Calculated properties

crystal & symmetry & system & functional & remark & result & measured \\
\hline
MoNb₄Zr₄ & I4/mmm & - & DFT-PBEsol & - & atomic volume 19 Å³ per atom & - \\
RbAg2AuS2 & C2/c & - & DFT-PBEsol & - & E_f -0.4 eV atom⁻¹ & - \\
lanthanum lutetium oxide & P3m1 & - & DFT-r2SCAN & - & computed energy band gap 4.5 eV & LaLuO3 (Pnma): optical gap = 5.6 eV (at an unstated temperature, on a single crystal) \\
Cu₂Fe & Fmmm & under biaxial strain of -0.75% in the (001) plane & GAM & not the ground state & D(E) averaged from about 0.4 eV below to about 0.4 eV above EF 1.194 states/eV per atom; max. atomic spin moment ms 2.692 μ_B & - \\
C₁₆H₆F₄N₂O₂ & P2₁/c & - & HISS & - & computed minimum direct band gap 1.917 eV & - \\
PN₂Cl₅ & P1 & under an applied pressure of 1.5 GPa & r2SCAN+D3(BJ) & doubtful & conduction-band effective mass 3.52 m_0 & - \\
Cd₂V₃HfC₂ & P3m1 & - & LAK & doubtful: the average over energy may be far from the value at the Fermi level itself, and can even change the other way & D(E) averaged from about 0.2 eV below to about 0.2 eV above EF 0.578 states/eV per atom & - \\
C₁₀H₁₀Cl₂HgN₆O₂ & P1̄ & - & vdW-DF-cx & - & atomic volume 11 Å³ per atom & volume = 11.54 Å³/atom (298 K, diffraction) \\
CoPt2Ni5 & Cmmm & - & OFR2 & - & D(E) averaged from about 0.2 eV below to about 0.2 eV above EF 1.257 states/eV per atom; electron spin polarization in an energy window around EF -69.08 %; max. atomic spin moment ms 1.817 μ_B & - \\
Al₂Ga₄As₃Sb₃ & P3m1 & - & DFT-r2SCAN & - & bulk modulus 61 GPa & - \\
corundum-type V2O3 & R-3c & +1% biaxial strain in the (11-20) plane, other dimensions held & PBEsol+DMFT & - & maximum dynamically screened moment of a d shell in the paramagnetic state 1.691 μ_B; highest instantaneous on-site magnetic moment of the d electrons 2.081 μ_B; mass enhancement m*/m 5.247 & - \\
V₂NiSe₆ & C2/m & - & rVV10 & - & D(E) averaged from about 0.2 eV below to about 0.2 eV above EF 0.339 states/eV per atom & - \\